formula, symmetry, functional, volume per atom [Å3/atom], lab value
GeSiP2, Cm, PET-OMat-S+D3(BJ) (machine-learned potential), 19.5, -
Ta₂NbAsC₂, Pm, WC, 14.3, -
ZnCd₃TeSe₃, R3m, PET-OMat-S (machine-learned potential), 29.8, -
antiperovskite Ca3SnO, Pm-3m, MACE-MPA-0 (machine-learned potential), 23.1, volume = 22.59 Å³/atom (diffraction)
LuAP (LuAlO₃), R32, DFT (LDA), 10.7, -
MgZn₂O₃, Cm, DFT-PBE, 12.5, -
tetragonal CaTiO3, I4/mcm, rigid-ion Morse (force field), 11.3, "volume = 11.76 Å³/atom (298 K, diffraction)"
titanium dioxide-II, -, DFT-PBEsol, 10.2, TiO2 (P42/mnm): volume = 10.41 Å³/atom (diffraction)
Cu₅NiAl₂, Pn-3m, DFT-PBE, 12.3, -
Ag₄Li₃Zn, Im-3m, AM05, 14.8, -
VWCN, R3m, PET-MAD-S 1.6 (machine-learned potential), 9.7, -
LiSbSn₂O₆, R3, DFT-PBE, 13.0, -
WMo5, P4/mmm, PET-OMAD-S (machine-learned potential), 15.4, -
ZrSiC2, R3m, SevenNet-0 (machine-learned potential), 13.4, -
AlB3N2AsP, Cm, DFT-r2SCAN, 14.8, -
ordered CdSe₀.₇₅S₀.₂₅, P-43m, DFT-r2SCAN, 28.1, -